When CsKSe (P4/nmm) (keeping the CsKS lattice) is calculated with hybrid DFT (HSE06), the theoretical band gap is 3.25 eV.

When As6Ga7N (I-4m2) is calculated with PET-OMAD-S (machine-learned potential) (remark: without LO-TO splitting), the highest zone-center phonon frequency is 424 cm-1.

We ran PBE0 on BeS4Zn3 (R3m) and found that its theoretical smallest direct gap is 4.512 eV.

When Pd2AuZn3 (P4/mmm) (at 5 GPa) is calculated with hybrid DFT (HSE06), the density of states within about 0.2 eV of the Fermi level is 0.198 states/eV per atom.

We ran DFT (r2SCAN) on CoMnZn4 (P4/mmm) (-1% uniaxial deformation along [100]) (remark: doubtful) and found that its lowest optical phonon at the zone centre (negative if imaginary) is -63.74 cm⁻¹.

When δ-NOTa (biaxially strained by -4.5% in the (001) plane) is calculated with DFT (r2SCAN) (remark: without LO-TO splitting), the highest zone-center phonon frequency is 821 cm-1. Measurements on unstrained NOTa (P21/c) find a highest zone-centre phonon of 835 cm⁻¹ (powder, Raman at ambient conditions).

We ran hybrid DFT (HSE06) on MgSSe4Zn4 (I-4m2) and found that its formation energy is -0.99 eV/atom.

When D0a Ni3Ta is calculated with hybrid DFT (HSE06), the lowest optical phonon at the zone centre (negative if imaginary) is 106.9 cm⁻¹.

When Fe2PbS4 (I4/m) is calculated with SevenNet-l3i5 (machine-learned potential) (remark: doubtful: it relaxed to a cell whose proportions differ from the given one's by over 8%; without LO-TO splitting), the highest zone-center phonon frequency is 484 cm-1.

We ran hybrid DFT (HSE06) on S4SnZn3 (I-42m) and found that its formation energy is -0.68 eV/atom.

We ran DFT-PBEsol on potassium tantalate (Pm-3m) (initial space group: Pm-3m) and found that its lowest optical phonon at the zone centre (negative if imaginary) is 49.66 cm⁻¹.

When As5BGa3In (R3m) is calculated with PET-OMat-S (machine-learned potential), the shear modulus (Hill average) is 35.04 GPa, the Young's modulus (Hill average) is 88.52 GPa, the elastic constant C11 is 106.2 GPa, the elastic constant C12 is 39.01 GPa, the elastic constant C13 is 32.93 GPa and the elastic constant C33 is 141.0 GPa.